Calculated properties

At the PET-OMat-S (machine-learned potential) level, ZrGe (space group P63/mmc) shows an average volume per atom of 21.6 Å³ per atom.

At the PET-OMAD-S+D3(BJ) (machine-learned potential) level, Cd₄TeS₃ (space group P4̄3m) shows an average volume per atom of 26.1 Å³ per atom.

According to MACE-MPA-0 (machine-learned potential), zinc-blende CdS (space group F-43m) has an average volume per atom of 26.3 Å³ per atom. In experiments on it, the volume is 24.81 Å³/atom (diffraction).

According to PBEsol, NbTaC₂ (space group P6̄m2) has an average volume per atom of 11.3 Å³ per atom.

At the PBE+D3(BJ) level, BiAs₃SeTe₅ (space group Cm) shows an average volume per atom of 28.1 Å³ per atom.

According to SevenNet-0 (machine-learned potential), Al₂Y₃ (space group P4₂/mnm) has an average volume per atom of 26.0 Å³ per atom.

According to PET-OMAD-S (machine-learned potential), AlInSTe (space group C2) has an average volume per atom of 26.7 Å³ per atom.

At the PET-MAD-S 1.6 (machine-learned potential) level, AlGa₇Sb₃As₅ (space group Pm) shows an average volume per atom of 25.0 Å³ per atom.

At the MACE-MPA-0 (machine-learned potential) level, In₂SiGeO₇ (space group Cm) shows an average volume per atom of 12.9 Å³ per atom.

According to SevenNet-0 (machine-learned potential), hcp Co has an average volume per atom of 10.8 Å³ per atom. In experiments on it, the volume is 11.07 Å³/atom (diffraction).

At the optB88-vdW level, Al (space group Fm3̄m) shows an average volume per atom of 16.7 Å³ per atom. In experiments on Al (Fm-3m), the volume is 16.60 Å³/atom (diffraction).

According to PBEsol, AgTeSe2 (space group I4/mmm) has an average volume per atom of 22.5 Å³ per atom.

At the PBE level, HfSnO₄ (space group I4₁md) shows an average volume per atom of 12.7 Å³ per atom.

At the PET-MAD-S 1.6 (machine-learned potential) level, CuAu-ordered InAlAs₂ shows an average volume per atom of 25.5 Å³ per atom.

According to r2SCAN+D3(BJ), BiSbS₃ (space group Cm) has an average volume per atom of 25.6 Å³ per atom.

According to vdW-DF-cx, TaNI (space group P3m1) has an average volume per atom of 19.1 Å³ per atom.

At the r²SCAN level, Ga₃Ca₂SrGe₃H₃ (space group R3) shows an average volume per atom of 18.0 Å³ per atom.

According to r2SCAN+rVV10, Al2GaAs3 (space group Cmc21) has an average volume per atom of 22.7 Å³ per atom.

At the vdW-DF level, CsRb3Li2In2Cl12 (space group R3m) shows an average volume per atom of 29.5 Å³ per atom.

According to PET-OMat-S+D3(BJ) (machine-learned potential), ZnCd₃SeS₃ (space group Pmm2) has an average volume per atom of 24.5 Å³ per atom.

According to PBE+D3(BJ), WTaS₄ (space group Cm) has an average volume per atom of 17.9 Å³ per atom.

At the PBE level, InGaLi₂O₄ (space group C222₁) shows an average volume per atom of 12.7 Å³ per atom.

At the PBEsol level, SnGe₂Te₃ (space group Cm) shows an average volume per atom of 27.9 Å³ per atom.

At the PBE+D3(BJ) level, Mo3S5Se (space group Cm) shows an average volume per atom of 17.6 Å³ per atom.

According to PBEsol, Bi₂Mg₂Sr (space group P3̄m1) has an average volume per atom of 31.3 Å³ per atom.

According to PET-MAD-S 1.6 (machine-learned potential), Al₂GaInSc₂N₆ (space group Amm2) has an average volume per atom of 10.3 Å³ per atom.

At the r²SCAN level, AlGa₃InBP₆ (space group P1) shows an average volume per atom of 19.4 Å³ per atom.

At the PBEsol level, Ni6Sn2BiSb (space group Pmm2) shows an average volume per atom of 15.5 Å³ per atom.

At the PBE level, Sr2OsH6 (space group Fm-3m) shows an average volume per atom of 12.5 Å³ per atom.

According to PBEsol, TiHfSr₂O₆ (space group P4/mmm) has an average volume per atom of 12.9 Å³ per atom.

At the PBE level, Zn₂GaAlIn₂O₈ (space group R3m) shows an average volume per atom of 11.8 Å³ per atom.

At the PBE+D4 level, AlGaInAs₃ (space group P3m1) shows an average volume per atom of 24.8 Å³ per atom.